Calculated properties

Formula; Space group; System; Functional; Remark; Highest phonon wavenumber at q = 0 (without LO–TO splitting) [cm⁻¹]; measured
La2Ru3Pt3B4; No. 191; -; PET-OMat-S (machine-learned potential); without LO-TO splitting; 618; -
Zn5S3Te2; No. 160; -; Stillinger-Weber (force field); without LO-TO splitting; 442; -
MnCl2; No. 164; -; DFT (LDA); "not the ground state; without LO-TO splitting"; 265; MnCl2 (R-3m): highest zone-centre phonon 234.5 cm⁻¹ (298 K, A1g mode, Raman)
Ti2CrPt; No. 225; -; DFT-PBEsol; without LO-TO splitting; 282; -
CdS; No. 194; -; rev-vdW-DF2; without LO-TO splitting; 259; CdS (F-43m): highest zone-centre phonon 246 cm⁻¹ (film, 4.1 nm, 100 K, in situ resonant Raman)
InS; -; nanosheet, on the lattice of InSe; DFT-PBEsol; without LO-TO splitting; 264; -
PbMgSe2; P3m1; -; PET-MAD-S 1.6+D3(BJ) (machine-learned potential); without LO-TO splitting; 281; -
Pd3NiGeSi3; No. 6; -; PET-OMat-S (machine-learned potential); without LO-TO splitting; 373; -
WPI; -; nanosheet, -3% biaxial strain in its plane; DFT-PBE; without LO-TO splitting; 296; -
In2PBr; No. 187; -; DFT (LDA); without LO-TO splitting; 353; -
IrRu3; Pm-3m; -; DFT-PBEsol; without LO-TO splitting; 166; -
CdPb2SeTe2; No. 156; -; PET-MAD-S 1.6 (machine-learned potential); without LO-TO splitting; 146; -